{"formula": "NaC", "sg": "Immm", "xc": "PBE", "lattice constant a [Å]": 4.177, "cell length b [Å]": 5.432, "c-axis length [Å]": 6.372, "density ρ [g/cm^3]": 1.608, "average nearest-neighbor distance [Å]": 1.934, "Na–neighbour distance averaged over the 7 closest atoms [Å]": 2.745, "measured": "a = 4.189, b = 5.386, c = 6.401 Å (diffraction, on the paper's own axes); NaC (tetragonal, I41/acd): density = 1.575 g/cm³"}
{"formula": "NbP", "sg": "P-6m2", "case": "(11-20) surface, 11.5 Å film", "xc": "PBEsol", "mean density of states in a window of roughly ±0.2 eV centred on E_F [states/eV per atom]": 0.505}